Calculated properties

Compound; Symmetry; Case; Theory; Remark; Result; experiment
Zr2Ti3Ni2; C2/m, #12; Au at the Ni position (AuNi), site fraction 1/8; HSE; doubtful: it includes the strain energy of another functional's geometry; substitution energy 0.14 eV; -
ScPt3Al2; P63/mmc, #194; (10-10) facet, 11.1 Å thick film; r²SCAN; -; work function 4.43 eV; -
RuN2; Pnnm, #58; W at the Ru position (WRu), site fraction 1/8; HSE; -; substitution energy -0.41 eV; -
Pd5AgSn3; P63/mcm; neutral Pd vacancy (11-fold site), 36-atom cell; GGA-PBEsol; -; density of states within about 0.4 eV of the Fermi level 0.361 states/eV per atom; -
NbRu3Ge2; P4/mmm; neutral Ge-on-Nb antisite, 24-atom cell; HSEsol; -; density of states within about 0.4 eV of the Fermi level 0.303 states/eV per atom; -
SrMgAg2Ga2; P-3m1, #164; (11-20) facet, 9.0 Å thick film; r²SCAN; -; surface energy 0.87 J/m2; -
In7GaSe7S; Pm, #6; neutral In vacancy (VIn) (site 5 of 7), 32-atom cell, μi = μi(pure element); rVV10; -; formation energy 2.47 eV; -
KNaAuAsO4; I-4; -; DFT-LDA; -; formation energy -1.39 eV/atom; -
Cu2GaAlS4; I-42m, #121; As at the S position (AsS), site fraction 1/16; HSE; -; "computed widest gap near the Fermi level 1.457 eV; computed gap between filled and empty levels 0.000 eV"; -
spinel CdAl2O4; -; -; SCAN; -; formation energy -2.77 eV/atom; formation enthalpy = -1917 kJ/mol (298 K, Kubaschewski's thermochemical tables)
V2O5; Fdd2, #43; neutral H at an interstitial site (H(i)), 28 atoms per supercell; HSE; doubtful: it relaxed to a cell whose proportions differ from the given one's by over 8%; "computed widest gap near the Fermi level 2.306 eV; computed gap between filled and empty levels 2.306 eV; net spin moment of the cell 1 μB; largest spin moment on one atom 0.772 μB"; undoped V2O5 (Pmmn): band gap = 2.3 eV
Au6Zn8Sn; R-3, #148; Ni at the Zn position (NiZn) (6-fold site), site fraction 1/16; r²SCAN; doubtful: it includes the strain energy of another functional's geometry; substitution energy 1.04 eV; -
Y4CuSn8; Pmm2, #25; La at the Y position (LaY) (site 2 of 4), site fraction 1/8; GGA-PBEsol; -; density of states within about 0.4 eV of the Fermi level 0.379 states/eV per atom; -
CdBeHg2Te4; I-42m, #121; -; r²SCAN; -; "elastic constant C33 57.83 GPa; elastic constant C44 24.76 GPa; energy of mixing from CdHg3Te4 and CdBe3Te4 in the I-42m structure 3.971 meV/atom; Poisson's ratio (Hill average) 0.320; longitudinal speed of sound in a polycrystal 3.191 km/s; transverse speed of sound in a polycrystal 1.642 km/s"; -
PdZrWSe6; Cm, #8; -; rVV10; -; "density of states within about 0.2 eV of the Fermi level 0.259 states/eV per atom; shear modulus (Hill average) 17.33 GPa; Young's modulus (Hill average) 45.69 GPa; Poisson's ratio (Hill average) 0.319"; -
AgTeSe4; P2/c, #13; (110) facet, 11.9 Å thick film; GGA-PBEsol; -; computed band gap 0.00 eV; -